DFT results

WTiO4 (I-4m2) (+3% biaxial strain in the (001) plane, other dimensions held) was studied in rSCAN, where its theoretical Eg equals 0.00 eV. cubic I6Rb2Te (Fm-3m, No. 225) (in the unit cell of Cs2TeI6) was studied in HSE06@PBE, where its theoretical Eg equals 1.95 eV. Measurements on unstrained I6Rb2Te (P4/mnc) find an optical gap of 1.43 eV (optical). YScTa2O8 (C2) (+1.5% biaxial strain in the (001) plane) was studied in DFT (r2SCAN), where its theoretical Eg equals 4.26 eV. LaZn2 (P6/mmm) (at 3 GPa) was studied in RPBE, where its theoretical Eg equals 0.00 eV. Within DFT (PBEsol), ScTaV2Re2 (Imm2) (at 12 GPa) is found to have a theoretical Eg of 0.00 eV. cubic AlCuPtRh (F-43m, No. 216) (pressure: 9 GPa) was studied in DFT (PBEsol), where its theoretical Eg equals 0.00 eV. Within r2SCAN+D3(BJ), InKH2O2 (C2) is found to have a theoretical Eg of 0.48 eV. cubic Cl6Cs2NaY (Fm-3m, No. 225) (pressure: 0.5 GPa) was studied in HSE06@PBE, where its theoretical Eg equals 6.68 eV. Within DFT (PBE), ScAlO3 (R3c) (-1.6% biaxial strain in the (0001) plane) is found to have a theoretical Eg of 4.92 eV. tetragonal PbSnTe2 (P4/mmm, No. 123) was studied in DFT (PBE) (remark: doubtful: the gap is so narrow that the bands may be crossed or inverted), where its theoretical Eg equals 0.10 eV. monoclinic MnS2Zn (Cm, No. 8) ((010) in-plane biaxial strain of +2%) was studied in hybrid DFT (HSE06), where its theoretical Eg equals 3.06 eV. Within GW (G0W0@PBE), cubic AlSb (F-43m, No. 216) (-3% axial strain in the [001] direction) is found to have a theoretical Eg of 1.39 eV. As measured, unstrained AlSb (F-43m) has a band gap of 1.6 eV (300 K). Within DFT (PBEsol), orthorhombic Fe2GaO4 (Imma, No. 74) ((100) in-plane biaxial strain of -0.5%) is found to have a theoretical Eg of 0.00 eV. Within DFT (r2SCAN), BaZrSi3O9 (P-6c2) is found to have a theoretical Eg of 5.28 eV. Within hybrid DFT (HSE06), monoclinic InN4Sc2Y (P2/m, No. 10) is found to have a theoretical Eg of 1.89 eV. Within optB86b-vdW, VWS4 (Cm) is found to have a theoretical Eg of 0.00 eV. Within HSE06@PBE, a sheet of Se2W is found to have a theoretical Eg of 2.14 eV. tetragonal Hg2STe (P-4m2, No. 115) ((001) in-plane biaxial strain of -1%) was studied in DFT (r2SCAN), where its theoretical Eg equals 0.00 eV. Within HSE06@PBE, hexagonal GeSb4Te7 (uniaxially strained by +1% along [0001], zero transverse strain) (remark: doubtful: the step to a band edge, which was taken from another method's bands, may not hold here) is found to have a theoretical Eg of 0.34 eV. In the lab, GeSb4Te7 (amorphous) shows an optical gap of 0.5 eV (film, optical transmission). Within DFT (PBEsol), a sheet of MoS3SeW is found to have a theoretical Eg of 1.80 eV. Within PW91, orthorhombic Bi4O4SeTe (Cmmm, No. 65) (+2% axial strain in the [010] direction) is found to have a theoretical Eg of 0.15 eV. zinc-blende SeZn (F-43m, No. 216) (uniaxially strained by +2.4% along [110], zero transverse strain) was studied in DFT (PBE), where its theoretical Eg equals 1.03 eV. Experiment gives unstrained SeZn (cubic, F-43m) a band gap of 2.67 eV (300 K). Within HSE06@PBE, a sheet of ZnGeCl6 is found to have a theoretical Eg of 4.05 eV. rhombohedral As2Ga5P3 (R3m, No. 160) was studied in PW91, where its theoretical Eg equals 0.95 eV. Experimentally, GaAs0.4P0.6 (alloy, F-43m) has a band gap of 2.1 eV (300 K).